DFT results

According to PBE, Rh₅In₆ (space group P4/mmm) has a mass density of 9.98 g cm⁻³, an energy relative to the most stable decomposition products of 2 meV atom⁻¹, a cohesive energy per atom of 4.24 eV per atom and an electronic density of states at the Fermi level N(EF) of 0.48 per eV per atom.

According to r2SCAN+U, CdMoF₆ (space group R3̄) has an E_f of -2.64 eV per atom.

According to GW (G0W0@r2SCAN), Ra₂CdAs₂ (space group Ibam) (start: r²SCAN) has a theoretical band gap Eg of 1.39 eV.

According to r2SCAN+D4, LaNb3O6 (space group Immm) has a volume of 12.8 Å³/atom.

At the r2SCANh level, LiThNSe (space group P4/nmm) (element: Li) shows an average Li binding energy of 2.91 eV per atom, an average open-circuit voltage (OCV) for full lithium removal of 2.91 V, a ΔV/V0 on Li insertion (V0 = volume of the Li-free host) of 27.5 % and a theoretical Eg of the Li-free host of 0.00 eV.

According to r2SCAN+D4, silver sulfide (space group P4₂/nnm) has a volume of 22.8 Å³/atom. Experiment gives Ag2S (P21/c) a volume of 18.95 Å³/atom (diffraction).

At the HSE06 level, CsTl₄F₅ (space group R3̄m) shows a magnetic moment per atom of 0.00 μB/atom.

According to r2SCAN, CoRuP (space group F4̄3m) has a B0 of 222 GPa.

At the r2SCAN level, Ti4NbGaTe2 (space group C2/m) shows a magnetic moment per atom of 0.00 μB/atom.

At the r2SCAN+U level, AgNiCl₄ (space group P1) shows an E_f of -0.75 eV per atom.

At the HSEsol level, α-Mg3Bi2 (space group P-3m1) shows a magnetic moment per atom of 0.00 μB/atom.

At the r2SCAN level, Ti₅In (space group Cmmm) shows a shear modulus of 52 GPa and an elastic modulus (E) of 135 GPa.